DFT results

We ran HSE06's gap, shifted by Allen-Heine-Cardona theory (r²SCAN) and a learned potential's expansion (of a structure that only it relaxed) on CoH6K2Li [P-3m1, no. 164] and found that its 300 K electronic band gap with lattice vibrations treated in r²SCAN is 3.57 eV. Measurements on AlN (P63mc) find a thermal conductivity of 285 W/(m K) (295 K). When wurtzite AlN [P63mc] (temperature: 300, grain: 20) is calculated with r²SCAN+rVV10, the κ_L along the highest-κ direction at room temperature (r2SCAN, BTE) is 359.40 W/(m·K), the direction-averaged phonon thermal conductivity of the isotopically pure crystal at room temperature from the Boltzmann transport equation with r2SCAN is 346.75 W/(m·K), the Γ_4ph/Γ_total of heat-carrying phonons at room temperature (r2SCAN, BTE) is 2.0 %, the phonon MFP at 50% of cumulative κ_L at room temperature from the Boltzmann transport equation with r2SCAN is 279.5 nm, the lattice contribution to the thermal conductivity along a at room temperature (Boltzmann transport, r2SCAN functional) is 359.40 W/(m·K) and the lattice thermal conductivity along the b axis at room temperature (BTE, r2SCAN) is 359.40 W/(m·K). We ran r2SCAN on Gd5O12Sc3 [I212121, no. 24] (remark: without LO-TO splitting) and found that its highest Γ-point phonon frequency is 606 cm-1. We ran Boltzmann equation in PET-MAD, on a structure that the potential relaxed and DFT didn't on Li4Mg3Te3I4 [R3] (temperature: 300) and found that its average lattice thermal conductivity at room temperature from the Boltzmann transport equation with a machine-learned potential is 2.10 W/(m·K), its κ_ph at room temperature along the most thermally conductive direction, from the BTE using a machine learning potential (MLP) is 2.17 W/(m·K), its LTC in the most thermally resistive direction at room temperature from the phonon Boltzmann equation with MLIP force constants is 2.06 W/(m·K), its max/min LTC anisotropy at room temperature (MLIP-BTE) is 1.05, its mean phonon thermal conductivity κ_ph at room temperature for isotopically pure material (Boltzmann transport, machine-learned force field) is 2.11 W/(m·K) and its phonon ⟨Γ/ω⟩ at room temperature (MLIP, BTE) is 3.14 %. When spinel magnesium cobaltite (temperature: 300) is calculated with Boltzmann equation in PET-MAD, on a structure that the potential relaxed and DFT didn't, the relative coherence contribution to the lattice thermal conductivity at room temperature (BTE, machine-learned potential) is 1.49 %, the Γ_4ph/Γ_total of heat-carrying modes (300 K, BTE, ML potential) is 1.8 %, the thermal-conductivity-weighted median phonon mean free path at room temperature from the BTE with a machine-learning interatomic potential is 203.5 nm, the lattice contribution to the a-axis thermal conductivity at room temperature (MLFF + BTE) is 73.82 W/(m·K), the κ_ph,b (300 K, MLIP + BTE) is 73.82 W/(m·K) and the MLIP-based BTE lattice thermal conductivity along c at room temperature is 73.82 W/(m·K). When BaKRb4 [P4/mmm, no. 123] is calculated with r2SCAN, the density is 1.67 g/cm³, the formation energy with respect to competing phases is 45 meV atom⁻¹, the cohesive energy is 0.94 eV/atom and the density of states at the Fermi level is 0.91 per eV per atom. When Ni5O8 [C2/m] is calculated with r²SCAN+U, the elastic shear modulus is 78 GPa and the Young's modulus is 203 GPa. We ran r²SCAN+rVV10 on As2Ge4SnZn [P-4m2, no. 115] and found that its elastic shear modulus is 42 GPa and its Young's modulus is 103 GPa.